Calculated properties

Within PBE+U, ScCu₂InO₄ (C2/m) (+3.6% biaxial strain in the (100) plane) is found to have a mean atomic volume of 14.6 Å3/atom.

BiScAl₂O₆ (I4̄2m) was studied in PET-OMAD-S+D3(BJ) (machine-learned potential), where its mean atomic volume equals 9.8 Å3/atom.

Within PET-OMat-S (machine-learned potential), Pt₇NiGeSi₇ (Pm) (-2.4% uniaxial strain along [010]) is found to have a mean atomic volume of 15.1 Å3/atom.

Ba₂SrSn₃O₉ (P4/mmm) was studied in SevenNet-l3i5+D3(BJ) (machine-learned potential), where its mean atomic volume equals 14.2 Å3/atom.

Nb2CN (Imm2) was studied in PET-MAD-S 1.6 (machine-learned potential), where its mean atomic volume equals 11.3 Å3/atom.

Within GGA-PBE, silica (SiO₂) (C2) (+1% biaxial strain in the (001) plane) is found to have a mean atomic volume of 17.7 Å3/atom. As measured, unstrained SiO2 (P3121) has a volume of 12.58 Å³/atom (diffraction).

InSn (P6₃/mmc) was studied in r²SCAN, where its mean atomic volume equals 28.8 Å3/atom.

GeSb₂S₄ (R3m) (+1.5% biaxial strain in the (0001) plane) was studied in DFT-LDA, where its mean atomic volume equals 22.0 Å3/atom.

yttrium orthoaluminate (YAlO₃) (R3̄c) (at 4 GPa) was studied in MACE-MPA-0 (machine-learned potential), where its mean atomic volume equals 10.2 Å3/atom. Experiment gives YAlO3 (P63/mmc) at ambient pressure a volume of 12.34 Å³/atom (diffraction).

Within GGA-PBEsol, BaSrPb2O6 (P4/mmm) is found to have a mean atomic volume of 15.4 Å3/atom.

Within GGA-PBE, MgZnO2 (P3m1) (+1% biaxial strain in the (0001) plane) is found to have a mean atomic volume of 12.4 Å3/atom.

Within rev-vdW-DF2, BaAl₂ZrO₆ (P2₁/m) (at 1.5 GPa) is found to have a mean atomic volume of 13.9 Å3/atom.

Ga₄AlAs₅ (Imm2) (+1.5% uniaxial strain along [010]) was studied in r²SCAN, where its mean atomic volume equals 23.0 Å3/atom.

Within GGA-PBEsol, zinc metasilicate (ZnSiO₃) (R32) is found to have a mean atomic volume of 8.9 Å3/atom. When ZnSiO3 (C2/c) is measured, the volume is 11.05 Å³/atom (diffraction).

Within rigid-ion Morse (force field), MgZn3O4 (Pm) is found to have a mean atomic volume of 11.7 Å3/atom.

LaY₃O₆ (R3) was studied in GGA-PBEsol, where its mean atomic volume equals 14.9 Å3/atom.

galena (lead sulfide) (Fm3̄m) (started as rocksalt) was studied in r2SCAN+rVV10, where its mean atomic volume equals 26.2 Å3/atom. Experiment gives it a volume of 26.06 Å³/atom (250 K, diffraction).

Within PET-OMAD-S+D3(BJ) (machine-learned potential), SiPBr (Ima2) (+2% uniaxial strain along [001]) is found to have a mean atomic volume of 24.2 Å3/atom.

HfTiSe4 (C2/m) was studied in PBE+D3(BJ), where its mean atomic volume equals 22.4 Å3/atom.

FeCoNi₂ (F4̄3m) was studied in GGA-PBE, where its mean atomic volume equals 11.2 Å3/atom.

Within PET-OMAD-S (machine-learned potential), HfTiVN₃ (P3̄m1) is found to have a mean atomic volume of 9.7 Å3/atom.

LaSb2As3 (P-6m2) was studied in DFT-LDA, where its mean atomic volume equals 25.3 Å3/atom.

Within PET-OMat-S (machine-learned potential), EuGaO₃ (C2/m) is found to have a mean atomic volume of 14.4 Å3/atom.

silicon (Si) was studied in DFT-LDA, where its mean atomic volume equals 19.7 Å3/atom. In the lab, Si (Fd-3m) shows a volume of 20.02 Å³/atom (diffraction).